Calculated properties

ZrHfC2 [P4/mmm] by LDA -> cell volume per atom 12.2 Å3/atom
Mg2STe [P-6m2] by PBE -> cell volume per atom 22.3 Å3/atom
AlInPAs [Pmm2], +1% uniaxial deformation along [001] by PET-OMAD-S (machine-learned potential) -> cell volume per atom 24.1 Å3/atom
TaNbMo2P4 [Pmm2] by PBEsol -> cell volume per atom 14.8 Å3/atom
HgCdSe2 [R3m] by PBE -> cell volume per atom 30.2 Å3/atom
Al5InSb6 [P31m], +1.2% (10-10) biaxial strain by AM05 -> cell volume per atom 31.0 Å3/atom
AlScY2N4 [Pmm2] by PBE -> cell volume per atom 14.5 Å3/atom
Hf2P3I3 [Pm], -1% (001) biaxial strain by PBE+D3(BJ) -> cell volume per atom 28.6 Å3/atom
mercury(II) telluride (HgTe) [F-43m] by r2SCAN -> cell volume per atom 35.5 Å3/atom; vs measured: volume = 33.50 Å³/atom (diffraction)
elemental antimony (Sb) [P4/mmm] by RPBE -> cell volume per atom 31.4 Å3/atom; vs measured: Sb (R-3m): volume = 30.14 Å³/atom (diffraction)
AlScN2 [P3m1] by RPBE -> cell volume per atom 12.8 Å3/atom
Sn3Ge5 [P3m1] by PBEsol -> cell volume per atom 27.1 Å3/atom
Ni7Al2Ge2 [P-6m2] by PBEsol -> cell volume per atom 11.9 Å3/atom
Bi [Fm-3m] by LDA -> cell volume per atom 30.6 Å3/atom; vs measured: Bi (R-3m): volume = 35.07 Å³/atom (78 K, diffraction)
rock-salt argentous fluoride [Fm-3m] by PBE+D4 -> cell volume per atom 15.2 Å3/atom; vs measured: volume = 14.89 Å³/atom (diffraction)
hcp titanium by WC -> cell volume per atom 16.7 Å3/atom; vs measured: volume = 17.66 Å³/atom (diffraction)